DFT results

formula, space group, system, theory, remark, volume [Å³ per atom], measured
TaV2, Cmcm, -, HSEsol+SOC, -, 14.4, TaV2 (Fd-3m): volume = 15.29 Å³/atom (diffraction)
YLuF2Cl4, C2, -, PET-MAD-S 1.6 (machine-learned potential), -, 20.1, -
ordered LiTlS0.5Te0.5Se, P1, -, MACE-MPA-0+D3(BJ) (machine-learned potential), -, 26.9, -
Ir3Ni2, C2/m, -, HISS, -, 12.5, -
Ba2Sc2O5, C2/m, -, WC, -, 16.2, -
MgLu3Y2, P4/mmm, -, HSE, -, 30.4, -
MgP2O6, C2/m, -, optB88-vdW, -, 11.2, -
Ga3AlPAs3, Pmm2, +0.75% uniaxial strain along [010], GGA-PBEsol, -, 22.1, -
Al3PAs2, I-4m2, biaxially strained by +0.8% in the (110) plane, PET-OMat-S+D3(BJ) (machine-learned potential), -, 22.0, -
Nb3Hg, Pm-3n, -, GGA-PBEsol, -, 17.9, -
ZrIrCu, Cmcm, under 20 GPa, GGA-PBEsol, -, 14.7, -
MnCo2Pt, P4/mmm, -, HSE, -, 13.7, -
La3Fe2Au2, C2/m, -, GGA-PBEsol, -, 22.9, -
HfZrC, Pmn21, -, PET-OMat-S (machine-learned potential), -, 16.8, -
Ni2PtAg3Bi6, R-3, biaxially strained by +1% in the (0001) plane, PET-OMAD-S (machine-learned potential), -, 22.8, -
NbSiP, P4/nmm, -, HSE, -, 14.9, -
LaMnCoGe2, I-4m2, -, HSE, doubtful, 19.3, -
LaW2SiGeC, P4mm, -, PET-OMAD-S (machine-learned potential), -, 16.4, -
TiMoN, P4/nmm, -, GGA-PBEsol, -, 11.6, -
CoNiGaHg, Pmmm, -, r²SCAN, -, 13.5, -
MgHe2TiF6, Fm-3m, -, SevenNet-l3i5 (machine-learned potential), -, 11.7, -
V2CPb, P63/mmc, -, mBEEF, -, 14.0, -
Te, P3221, -, rVV10, -, 37.5, -
1T-NbSe2, P-3m1, uniaxial [1-100] strain of +0.75%, optPBE-vdW, -, 23.1, unstrained NbSe2 (P-6m2): volume = 21.56 Å³/atom (diffraction)